NbWMo4 in Cmm2 / PBEsol / volume: 16 Å³ per atom
Au3AgSn3 in R-3 / r2SCAN / volume: 24 Å³ per atom
Ti2Rh8ZnIn3Ga2 in I4/mmm / r2SCAN / volume: 15 Å³ per atom
HfZrIr2Sb2 in P-42m / r2SCAN / volume: 22 Å³ per atom
Ca3CuN2O in P4/mmm / MACE-MPA-0 (machine-learned potential) / volume: 15 Å³ per atom
MgZrPdCu in F-43m / PET-OMat-S (machine-learned potential) / volume: 17 Å³ per atom
TiAl3 in Fmmm / PET-OMAD-S (machine-learned potential) / volume: 16 Å³ per atom
CeFeGe3 in Fmm2 / LDA / volume: 17 Å³ per atom
SrZn2 in P6/mmm / PBEsol / volume: 24 Å³ per atom [lab value: SrZn2 (Imma): volume = 24.28 Å³/atom (diffraction)]
Ba2Pt2InPbGe4 in P4mm / r2SCAN / volume: 24 Å³ per atom
Ca8Y in I4/mmm / PBEsol / volume: 39 Å³ per atom
Ga2Al in P4/mmm / PET-MAD-S 1.6 (machine-learned potential) / volume: 18 Å³ per atom
Sr3Ca4Zn in P4/mmm / PBEsol / volume: 40 Å³ per atom
Sc4O5 in I4/m / PBEsol / volume: 11 Å³ per atom
Rb2VCl4Br2 in I4/mmm / r2SCAN+D3(BJ)-ATM / volume: 28 Å³ per atom
In2Ga3As3Sb2 in Cm / r2SCAN / volume: 27 Å³ per atom
Co2VGe2 in I4/mmm / PET-OMat-S (machine-learned potential) / volume: 14 Å³ per atom
V4Al5Ga in P-1 / PET-MAD-S 1.6 (machine-learned potential) / volume: 14 Å³ per atom
Nb2FePd in P4/mmm / PBEsol / volume: 15 Å³ per atom
Ca4GeSe5 in I4 / HSE06 / volume: 26 Å³ per atom
GeSc2Te4 in I-4m2 / PET-OMAD-S (machine-learned potential) / volume: 28 Å³ per atom
FeCo5Ga4 in P4/mmm / PET-OMat-S (machine-learned potential) / volume: 12 Å³ per atom
La3RhZn3SnGe in P-6 / PBEsol / volume: 22 Å³ per atom
MnAuCuAl in F-43m / MACE-MPA-0 (machine-learned potential) / volume: 15 Å³ per atom